{"compound": "TaPt", "space_group": "P4/mmm", "method": "r²SCAN", "density of states N(E) averaged over approximately EF ± 0.4 eV [states/eV per atom]": 0.535, "highest Gamma-point phonon wavenumber of the calculated cell [1/cm]": 200.8}
{"compound": "BaAgO₂", "space_group": "P4/mmm", "method": "HSE", "formation energy [eV per atom]": -1.36}
{"compound": "LaPdZnGe₂", "space_group": "I4̄m2", "system": "(110) biaxial strain, ε = +1%", "method": "HSE", "lowest ω_opt(Γ) (< 0 if imaginary) [1/cm]": 46.17}
{"compound": "B₄P₃Sb", "space_group": "P3m1", "system": "+0.5% axial strain in the [11̄00] direction", "method": "PET-OMat-S (machine-learned potential)", "lowest ω_opt(Γ) (< 0 if imaginary) [1/cm]": 97.01}
{"compound": "Li₂HgBr₄", "space_group": "I4̄2m", "system": "at 0.5 gigapascals", "method": "GGA-PBEsol", "theoretical bandgap energy [eV]": 2.31}
{"compound": "TiCo₄Au", "space_group": "F4̄3m", "method": "GGA-PBEsol", "remark": "doubtful", "density of states N(E) averaged over approximately EF ± 0.4 eV [states/eV per atom]": 1.270, "degree of spin polarisation around EF [%]": -59.78, "G_VRH [GPa]": 85.06, "modulus of elasticity (Hill average) [GPa]": 223.7, "elastic stiffness coefficient c11 [GPa]": 303.3, "elastic stiffness coefficient c12 [GPa]": 150.8}
{"compound": "Y₂MoWO₈", "space_group": "C2", "method": "OFR2", "theoretical bandgap energy [eV]": 0.00}
{"compound": "Ge2As2Te5", "space_group": "P-3m1", "method": "HSE", "theoretical bandgap energy [eV]": 0.52}
{"compound": "SnSi₇", "space_group": "Pmm2", "method": "PET-OMat-S (machine-learned potential)", "atomic volume [Å³ per atom]": 22.0}
{"compound": "SrTiSb", "space_group": "I4/mmm", "system": "(110) biaxial strain, ε = +1%", "method": "r²SCAN", "density of states N(E) averaged over approximately EF ± 0.2 eV [states/eV per atom]": 0.952, "strain energy [meV per atom]": 1.735, "mean in-plane normal stress in the tension-positive convention [GPa]": 1.004}
{"compound": "In2GaAsPSb", "space_group": "Cm", "system": "+1.12% shear strain between [100] and [010]", "method": "SOGGA", "lowest ω_opt(Γ) (< 0 if imaginary) [1/cm]": 43.41}
{"compound": "pyrite-type SiN₂", "system": "uniaxial strain ∥ [111]: +2%, transverse dimensions constant", "method": "N12", "lowest ω_opt(Γ) (< 0 if imaginary) [1/cm]": 410.3, "average ε∞": 5.466, "orientationally averaged refractive index in the long-wavelength limit": 2.338, "linear birefringence (e-ray index minus o-ray index)": 0.028}
{"compound": "Y2Ni2Ga", "space_group": "Immm", "system": "+1.5% biaxial strain in the (001) plane", "method": "HSE", "lowest ω_opt(Γ) (< 0 if imaginary) [1/cm]": 118.1}
{"compound": "Zr₃C₂N", "space_group": "I4/mmm", "method": "optB86b-vdW", "density of states N(E) averaged over approximately EF ± 0.2 eV [states/eV per atom]": 0.229}
{"compound": "Zr3Ga", "space_group": "Pm-3m", "system": "on the lattice of Zr3Sn", "method": "GGA-PBEsol", "electronic MFP λe (T = 300 K) [nm]": 4.073}
{"compound": "ReTiMoS₆", "space_group": "P3m1", "method": "rVV10", "lowest ω_opt(Γ) (< 0 if imaginary) [1/cm]": 25.26}
{"compound": "Ga₃GeSe₂", "space_group": "Immm", "method": "GGA-PBEsol", "Debye temperature from elastic wave velocities [K]": 307.5}
{"compound": "Ni₂Sn", "space_group": "Fd3̄m", "method": "GGA-PBEsol", "theoretical bandgap energy [eV]": 0.00}
{"compound": "Zr₄SeS", "space_group": "P6̄m2", "method": "PET-MAD-S 1.6 (machine-learned potential)", "elastic stiffness coefficient c44 [GPa]": 60.58, "isotropic Poisson ratio (VRH)": 0.313, "longitudinal wave velocity of the polycrystalline aggregate [km/s]": 5.141, "vt (polycrystal) [km/s]": 2.683, "Debye temperature from elastic wave velocities [K]": 322.9}
{"compound": "alpha-B", "space_group": "R-3m", "system": "-1.5% uniaxial strain along [11-20]", "method": "r²SCAN", "atomic volume [Å³ per atom]": 7.2, "measured": "unstrained B (R-3m): volume 7.32 Å³/atom (diffraction)"}
{"compound": "NbCoNiSi₂", "space_group": "F222", "method": "rMS-RPBEl", "remark": "doubtful", "mixing enthalpy with respect to I4/mmm NbNi₂Si₂ and I4/mmm NbCo₂Si₂ [meV per atom]": 11.46}
{"compound": "ZnTa₂N₄", "space_group": "Fd3̄m", "method": "GGA-PBEsol", "remark": "without LO-TO splitting", "top zone-centre optical mode [1/cm]": 742}
{"compound": "Ga₃NAs₂", "space_group": "P3m1", "method": "WC", "density of states N(E) averaged over approximately EF ± 0.2 eV [states/eV per atom]": 0.098}
{"compound": "Mo₄Pt₃Rh", "space_group": "Cmm2", "method": "vdW-DF-cx", "remark": "doubtful: it includes the strain energy of another functional's geometry", "formation energy [eV per atom]": -0.34}